| Formula | Symmetry | Case | Theory | Computed band gap [eV] | experiment |
|---|---|---|---|---|---|
| delta-GaSe | P63mc | +2% uniaxial strain along [1-100], other dimensions held | r2SCAN0 | 2.51 | GaSe (P63mc): band gap 2.3 eV (film, 3 layers, 77 K, scanning tunnelling spectroscopy) |
| AlAsIn$_{2}$P$_{2}$ | P3m1, No. 156 | -4.5% equibiaxial strain in (0001), other strain components zero | PBEsol | 1.08 | - |